DFT results

Formula, Space group, System, Theory, Remark, Result, experiment
cubic Laves phase Co2Nb, -, on the r2SCAN structure, RPA, from ferromagnetic hcp Co, energy of formation 0.0 eV per atom, "formation enthalpy -13.7 kcal/mol, or -0.198 eV/atom (298 K)"
sodalite-type Al6Ca4O16W, No. 217, -, revPBE, -, bulk modulus 78 GPa, Al6Ca4O16W (sodalite type): bulk modulus 59 GPa
zinc-blende BeSe, -, -, optB86b-vdW, -, calculated band gap 2.6 eV, "band gap 4.3 eV (adamantine, 300 K)"
rock-salt HfN, -, -, DFT-PBE, -, longitudinal speed of sound 5.86 km/s; transverse speed of sound 3.34 km/s; Debye temperature 481 K, Debye temperature 421 K (calorimetric)
L12 FePd3, Pm-3m, -, DFT-r2SCAN, -, energy of formation -0.2 eV per atom, formation enthalpy -63.99 kJ/mol (high-temperature direct synthesis calorimetry)
monoclinic O2W, -, -, AM05, -, spin moment of W 0.00 μB, -
Hf3Si2, P4/mbm, -, BLYP, -, volume 19 Å³ per atom, -
NaCl-type ILi, -, -, DFT-PBEsol, -, volume 26 Å³ per atom, volume 27.00 Å³/atom (diffraction)
B19 TiPt, Pmma, -, vdW-DF-cx, -, lattice constant a 4.583 Å; lattice constant b 2.745 Å; lattice constant c 4.827 Å, "a = 4.55 Å (powder, X-ray diffraction, on the paper's own axes)"
RbCoF3, Pm-3m, -, DFT-PBEsol, -, energy of formation -2.1 eV per atom, -
PbSiO3, P2/c, -, RPBE, -, lattice constant a 11.687 Å; lattice constant b 7.320 Å; lattice constant c 13.483 Å; cell angle β 119.70 degrees, "a = 11.195, b = 7.037 Å (single crystal, single-crystal X-ray diffraction, on the paper's own axes)"
cubic Al2Co3O12Si3, No. 230, -, RPBE, in its own antiferromagnetic order, net moment 0.0 μB per atom, -
AuCu3-type LuPd3, -, -, PBE0, -, volume 17 Å³ per atom, volume 16.43 Å³/atom (diffraction)
Ni, Fm-3m, -, r2SCAN+rVV10, -, elastic constant C33 322 GPa; elastic constant C44 154 GPa; elastic constant C66 154 GPa, "C44 124.7 GPa (single crystal, 293 K, adiabatic)"
AlB2-type B2Mg, No. 191, -, HSEsol, -, energy of formation -0.1 eV per atom, formation enthalpy -55.66 kJ/mol (calorimetry)
cubic BaSnO3, Pm-3m, -, vdW-DF-cx, -, isotropic shear modulus 98.2 GPa; isotropic Young's modulus 242 GPa; isotropic Poisson's ratio 0.232; elastic constant C11 285 GPa; elastic constant C12 83.0 GPa; elastic constant C13 83.0 GPa, "shear modulus 99.9 GPa (ceramic, 298 K, 95% dense), Young's modulus 244 GPa (cubic, ceramic), Poisson's ratio 0.22 (cubic, ceramic)"
PrRu4P12, Im-3, -, HSEsol, -, lattice constant a 7.983 Å, a = 8.052 Å (filled skutterudite)
RbSn2Br5, I4/mcm, -, optB86b-vdW, -, calculated least direct gap 2.46 eV, "optical gap 3.2 eV (powder, optical spectroscopy)"
wurtzite BeO, No. 186, -, "PBEsol, at 300 K with vibrations, on the crystal relaxed again in that", -, volume 7 Å³ per atom, volume 6.90 Å³/atom (diffraction)
rock-salt BrRb, No. 225, -, revPBE, -, TO phonon at Γ 63.1 cm⁻¹, zone-centre TO phonon 10.9 meV
spinel Fe2GeO4, -, -, DFT-r2SCAN, -, spin moment of Fe 3.49 μB, "ordered moment 3 μB (for Fe, give or take 0.1, in a non-coplanar order with six propagation vectors, by neutron diffraction, on a single crystal)"
cubic NaI (sodium iodide), No. 225, -, vdW-DF3-opt2, -, lattice constant a 6.411 Å, "a = 6.473 Å (rocksalt, 298 K)"
delta-TaN, Fm-3m, -, LAK, -, volume 11 Å³ per atom, TaN (P6/mmm): volume 11.31 Å³/atom (diffraction)
barite-type BaCrO4, -, -, revTPSS, -, calculated band gap 3.0 eV, optical gap 2.63 eV (at an unstated temperature)
cubic Nb3Au intermetallic, No. 223, -, HSE06+D3, -, lattice constant a 5.126 Å, "a = 5.211 Å (W3O type (cP8), polycrystal, X-ray diffraction)"
orthorhombic CsGeSe4Sm, No. 19, -, MS2, -, lattice constant a 6.784 Å; lattice constant b 7.109 Å; lattice constant c 18.545 Å, "a = 6.707, b = 7.067, c = 18.334 Å (298 K, diffraction, on the paper's own axes)"
monoclinic CuP2 (copper phosphide), No. 14, on the r2SCAN structure, DFT-HSE06, -, calculated band gap 1.5 eV, band gap 1.51 eV (optical absorption edge at room temperature)
AlB2-type B2Ho, -, -, DFT-PBEsol, -, energy of formation -0.7 eV per atom, -
magnesite (CMgO3), No. 167, -, vdW-DF2, -, energy of formation -2.2 eV per atom, "formation enthalpy -1112 kJ/mol (298.15 K, aqueous solubility measurements)"
zinc-blende InP, F-43m, -, PBE+D3, -, bulk modulus 65 GPa, "bulk modulus 71.1 GPa (zincblende, 300 K, derived from measured elastic constants, ultrasonic wave velocity)"
wulfenite (PbMoO4), I41/a, -, PBE+D3, D3 may have made this false, volume 15 Å³ per atom, volume 14.90 Å³/atom (diffraction)
YFe3, R-3m, -, LAK, -, lattice constant a 5.330 Å; lattice constant c 25.078 Å, "a = 5.133, c = 24.6 Å (PuNi3 type)"